Calculated properties

- ordered In$_{0.5}$Al$_{0.5}$Sb (P$\bar{4}$m2, no. 115), +1% uniaxial strain along [100], other dimensions held: PBE+D3(BJ) calculated bandgap energy 0.4 eV
- ordered Mg$_{0.5}$Zn$_{0.5}$O (R$\bar{3}$m, no. 166), +1.5% biaxial strain in the (0001) plane: PET-OMat-S (machine-learned potential) (remark: without LO-TO splitting) ω$_{max}$(Γ) 502 cm^-1
- Sn$_2$KCl$_5$ (I4/mcm, no. 140), at 1 GPa: r²SCAN volume 27 Å^3/atom
- diamond cubic silicon: CHGNet 0.3.0 (machine-learned potential) Vickers hardness (empirical model) 6.334 GPa, longitudinal wave velocity of the polycrystalline aggregate 7.411 km s⁻¹, speed of sound (shear waves, polycrystal) 4.279 km s⁻¹, elastic Debye temperature θ$_D$ 518.0 K; vs experiment: Knoop hardness 1150 kgf/mm², or 11.28 GPa (cubic, 298 K), longitudinal speed of sound 9.2 km/s, transverse speed of sound 5.4 km/s, Debye temperature 630 K (approximate, rounded value)
- HgGaSeTe (C2): MACE-MPA-0 (machine-learned potential) (remark: doubtful: it relaxed to a cell whose proportions differ from the given one's by over 8%) E$_{form}$ -0.2 eV per atom
- Sn$_2$ZrSe$_6$ (C2/m, no. 12), on the lattice of TiSn2Se6: rev-vdW-DF2 density of states within about 0.2 eV of the Fermi energy 0.213 states/eV per atom
- In2GaAlS6 (P-6m2, hexagonal), at 2 GPa: HSE06@PBE calculated lowest direct band-gap energy E$_{dir}$ 1.366 eV
- AgBiS2 (R-3m): MACE-MPA-0 (machine-learned potential) volume 23 Å^3/atom; vs experiment: AgBiS2 (P-3m1): volume 22.79 Å³/atom (diffraction)